| crystal | space group | case | experimental value | theory | result |
|---|---|---|---|---|---|
| Ca₂N₂Zn | I4/mmm | - | - | r2SCAN with independent particles and HSE06's gap | electronic permittivity by independent particles 5.63; spread of the onset of absorption between polarisations 0.04 eV; limiting solar efficiency of a film 500 nm thick 6.9 %; absorption coefficient at 589 nm 0.03 per μm |
| Br₂ClK | P4/mmm | - | - | r2SCAN+rVV10 with independent particles and HSE06's gap | electronic permittivity by independent particles 3.50; spread of the onset of absorption between polarisations 3.13 eV; limiting solar efficiency of a film 500 nm thick 1.2 %; absorption coefficient at 589 nm 0.00 per μm |
| Br₂Sb₂Sn | R3̄m | - | - | r2SCAN with independent particles and rev-vdW-DF2's gap | electronic permittivity by independent particles 11.27; spread of the onset of absorption between polarisations 0.50 eV |
| SiBr2Cl4 | C2 | gap: HSE06, wavelength: 366, thickness: 500 | - | r2SCAN+rVV10 with independent particles and HSE06's gap | electronic permittivity by independent particles 3.86 |
| CaK₄Te₄Zn | I222 | - | - | r2SCAN with independent particles and HSE06's gap | electronic permittivity by independent particles 4.43; Abbe number 9.5; spread of the onset of absorption between polarisations 0.06 eV; limiting solar efficiency of a film 500 nm thick 3.3 %; absorption coefficient at 589 nm 0.00 per μm |
| BST50 | Fm3̄m | - | Ba0.5Sr0.5TiO3 (alloy, Pm-3m): electronic permittivity 5.48 (298 K, square of refractive index, film deposited at 50% OMR, refractive index squared) | r2SCAN with independent particles and HSE06's gap | electronic permittivity by independent particles 5.14; Abbe number 17.0; spread of the onset of absorption between polarisations 0.00 eV; absorption coefficient at 589 nm 0.00 per μm |
| Br₃ClF₂Rb₂ | I4mm | gap: HSE06, wavelength: 589, thickness: 500 | - | r2SCAN with independent particles and HSE06's gap | electronic permittivity by independent particles 3.11 |
| mercury(II) metavanadate | C2/m | - | - | an independent-particle absorption spectrum (r2SCAN, shifted to HSE06's gap) | electronic permittivity by independent particles 4.94; Abbe number 18.3; spread of the onset of absorption between polarisations 0.08 eV; calculated height of the onset of absorption above the band gap 0.11 eV |
| sulvanite-type Cu3TaS4 | P-43m | - | - | r2SCAN with independent particles and HSE06's gap | electronic permittivity by independent particles 6.06; Abbe number 11.7; spread of the onset of absorption between polarisations 0.00 eV; limiting solar efficiency of a film 500 nm thick 1.2 %; absorption coefficient at 589 nm 0.00 per μm |
| AgGaSeTe | I2₁2₁2₁ | - | - | r2SCAN+rVV10 with independent particles and HSE06's gap | electronic permittivity by independent particles 8.23; spread of the onset of absorption between polarisations 0.24 eV; limiting solar efficiency of a film 500 nm thick 30.2 %; absorption coefficient at 589 nm 5.34 per μm |
| half-Heusler PtSnTi | - | - | - | an independent-particle absorption spectrum (r2SCAN, shifted to HSE06's gap) | electronic permittivity by independent particles 16.27; long-wave birefringence by independent particles 0.000; long-wave refractive index by independent particles 4.03; spread of the onset of absorption between polarisations 0.00 eV; calculated height of the onset of absorption above the band gap 0.87 eV |
| ZrNCl | R-3m | - | electronic permittivity 5 (in the basal plane, optical reflectivity) | an independent-particle absorption spectrum (r2SCAN+D4, shifted to HSE06's gap) | electronic permittivity by independent particles 5.25; spread of the onset of absorption between polarisations 0.29 eV; calculated height of the onset of absorption above the band gap 1.08 eV |